DFT results

GFN1-xTB (tight binding) predicts that Ga4Al3P7 (space group R3m) (+1% biaxial strain in the (0001) plane) has an energy difference ΔE with respect to the unstrained lattice of 2.049 meV atom⁻¹ and a direction-averaged in-plane stress σ$_{ip}$ (positive for tension) of 1.465 GPa.
SCAN gives rocksalt CdSe ([111] axis strained uniaxially by +1.2%) (remark: doubtful) a density of electronic states g(E) within roughly 0.2 eV on either side of the Fermi level of 0.087 states/eV per atom.
PET-MAD-S 1.6 (machine-learned potential) gives GaAlNP (space group Cm) (-1% biaxial strain in the (010) plane) a volume of 14.8 A^3/atom.
r2SCAN predicts that tetragonal InLaAs (space group I4$_{1}$md) has a calculated energy band gap of 0.00 eV.
PET-OMat-S (machine-learned potential) predicts that B1 HfN (-1.6% isotropic strain within the (001) plane) has an energy difference ΔE with respect to the unstrained lattice of 11.49 meV atom⁻¹ and a direction-averaged in-plane stress σ$_{ip}$ (positive for tension) of -10.33 GPa.
PBE gives Y3C2I (space group P-3m1) a CBM effective mass of 0.32 m₀.
PW91 gives Be₂RuPt (space group P4/mmm, #123) a volume of 11.2 A^3/atom.
GLLB-SC predicts that rhombohedral ZnMgO$_{2}$ (space group R3m) (+1.5% biaxial (0001) strain at constant perpendicular cell length) has a calculated energy band gap of 3.69 eV. Experiment gives ZnMgO2 (alloy, P63mc) a band gap of 4.5 eV (film).
r2SCAN predicts that MnP-type NiSi (space group Pnma) (+1% isotropic strain within the (001) plane) has a density of electronic states g(E) within roughly 0.2 eV on either side of the Fermi level of 0.260 states/eV per atom.
PET-OMat-S (machine-learned potential) gives Nb5C6 (space group P63/mcm) (+1.8% shear strain between [11-20] and [0001]) an energy difference ΔE with respect to the unstrained lattice of 1.438 meV atom⁻¹ and a tangential stress of 2.107 GPa.
r2SCAN predicts that PbMg2SeTe2 (space group Imm2) has a CBM effective mass of 0.57 m₀.
SevenNet-l3i5 (machine-learned potential) predicts that K2CdHgCl6 (space group P4/mmm) (remark: without LO-TO splitting) has a highest-frequency Γ mode without LO–TO splitting of 226 cm⁻¹.